With LAK, we obtain for HfGeO4 (No. 88) a calculated direct gap Eg,dir of 5.173 eV.
Calculations on α-PbO2-type SnO2 (Pbcn) with optB88-vdW yield a calculated direct gap Eg,dir of 1.341 eV. As measured, SnO2 (Pbcn) has a band gap of 3.74 eV (film, optical transmission).
With HSE06@PBE, we obtain for Mo2SSe2Te (No. 6) (under uniaxial strain of -3% in the [010] direction) a calculated direct gap Eg,dir of 1.335 eV.
With GW (G₀W₀@PBE), we obtain for GeSiO4 (No. 65) (under uniaxial strain of -1% in the [100] direction) a calculated direct gap Eg,dir of 5.617 eV.
Calculations on tetragonal PbTiO3 (+2% biaxial strain parallel to (110)) with GW (G₀W₀@LDA) yield a calculated direct gap Eg,dir of 3.853 eV.
Calculations on SnGeSe2 (No. 31) with rVV10 yield a calculated direct gap Eg,dir of 0.824 eV.
Calculations on Ge3N4 (I-43d) with PBEsol yield a calculated direct gap Eg,dir of 1.899 eV.
Calculations on Ga3AlSb4 (No. 160) (+3.38% shear, axes [0001] and [1-100]) with LDA (remark: doubtful: the gap is so narrow that the bands may be crossed or inverted) yield a calculated direct gap Eg,dir of 0.134 eV.
With GW (G₀W₀@PBE), we obtain for BeF2 (No. 225) a calculated direct gap Eg,dir of 10.60 eV.
With HSE06@PBE, we obtain for defect chalcopyrite CdGa2Se4 (I-4) (-3% biaxial strain in the (001) plane) a calculated direct gap Eg,dir of 2.235 eV. Experimentally, unstrained CdGa2Se4 (thiogallate, I-4) has a smallest direct gap of 2.32 eV (300 K, allowed transition, optical).
With PW91, we obtain for AgMgHBr2 (No. 10) a calculated direct gap Eg,dir of 2.757 eV.
Calculations on AlGa2N3 (No. 36) (under uniaxial strain of +3.6% in the [010] direction) with GLLB-SC yield a calculated direct gap Eg,dir of 4.005 eV. Measurements on AlGa2N3 (alloy, P63mc) find a band gap of 4.09 eV (film, photoluminescence peak).